PBEsol gives Ba2HfGeO6 (P4/mmm, no. 123) (-1% [100] uniaxial strain) a calculated band gap of 1.7 eV.
HSE06 predicts that Mg3Y3Hg3TlIn2 (Imm2) (+2.25% shear strain between [010] and [001]) has a calculated band gap of 0.0 eV.
r2SCAN predicts that MgCdSe2 (Cm, no. 8) has a calculated band gap of 2.0 eV.
HSE06 predicts that BaYAlO4 (I4mm, no. 107) has a calculated band gap of 4.6 eV.
PBEsol predicts that CoGe2 (C2/m, no. 12) (ε_biax = +2% in the (001) plane) has a calculated band gap of 0.0 eV. As measured, unstrained CoGe2 (phase not stated) has a band gap of 0 eV (metallic, no gap).
HSE06@PBE predicts that scheelite-type BaWO4 (I41/a) (-2.25% biaxial strain in the (001) plane) has a calculated band gap of 6.5 eV.
EV93 gives CeAg2In (Fm-3m, no. 225) a calculated band gap of 0.0 eV.
HSE06 gives CaLiGa3 (I-4m2, no. 119) (-4.5% [100] uniaxial strain) a calculated band gap of 0.0 eV.
PBE0 predicts that Ti2Sn3S5Se5 (Cm, no. 8) (ε_biax = +4.5% in the (001) plane) has a calculated band gap of 1.3 eV.
PBEsol predicts that Zr3Rh2PdAlIn2 (Amm2) (+2% biaxial strain in the (001) plane, other dimensions held) has a calculated band gap of 0.0 eV.
PBEsol gives Ir3Pd (Pmmn) a calculated band gap of 0.0 eV.
LDA predicts that C6H8I4Hg2N2 (P-1) has a calculated band gap of 2.0 eV.
HSE06 gives Hf2Sn (I4/mmm, no. 139) (+3% biaxial strain in (001), no Poisson relaxation) a calculated band gap of 0.0 eV.
r2SCAN gives Ti2RuNiSb2 (I-42d) a calculated band gap of 0.5 eV.
LC-ωPBE predicts that Li6Pb4TaNbN8 (C2, no. 5) (using the Li6Ba4TaNbN8 cell parameters) has a calculated band gap of 6.2 eV.
HSE06 gives Fe3RhPt2 (P3m1, no. 156) a calculated band gap of 0.0 eV.
GW (G0W0 from HSE06) gives Ga2TeSe (Ima2, no. 46) (+3% biaxial strain in (001), no Poisson relaxation) a calculated band gap of 0.9 eV. Experimentally, GaTe0.5Se0.5 (alloy, monoclinic, C2/m) has a band gap of 1.8 eV (nanostructure, photoluminescence).
r2SCAN predicts that BaZnO2 (P4/nmm, no. 129) has a calculated band gap of 2.5 eV.
vdW-DF-C09 gives SbS3 (Cmcm) a calculated band gap of 0.0 eV.
HSE03+SOC predicts that Ti2SSeTe2 (R3m, no. 160) has a calculated band gap of 0.5 eV.
HSE06 gives TiNi4Al5 (P4/mmm) (+2% biaxial strain in the (001) plane) a calculated band gap of 0.0 eV.
SG4 predicts that In5N3As2 (R3m, no. 160) has a calculated band gap of 0.0 eV.
PBEsol predicts that Cu2CoAl2 (I4/mmm, no. 139) has a calculated band gap of 0.0 eV.
r2SCAN gives double perovskite MgLa2GeO6 (ε_biax = -3% in the (0001) plane) a calculated band gap of 4.7 eV.
r2SCAN predicts that CuAs2PtO6 (R3, no. 146) has a calculated band gap of 0.0 eV.
r2SCAN predicts that In5P4Sb (I-4m2) (-0.75% uniaxial strain along [001]) has a calculated band gap of 0.5 eV.
r2SCAN gives Ag3NbSeTe3 (R3m, no. 160) a calculated band gap of 1.2 eV.
AM05 gives TiMoPd4 (C2/m) a calculated band gap of 0.0 eV.
HISS+SOC gives SnWSSe3 (Pm) a calculated band gap of 0.0 eV.
WC predicts that MgTiBr6 (R-3, no. 148) has a calculated band gap of 1.1 eV.
mBJ predicts that CsSbN2 (Fd-3m) has a calculated band gap of 0.9 eV.
r2SCAN predicts that CsScH2P2O8 (P21/c, no. 14) (+4.5% [100] uniaxial strain) has a calculated band gap of 5.4 eV.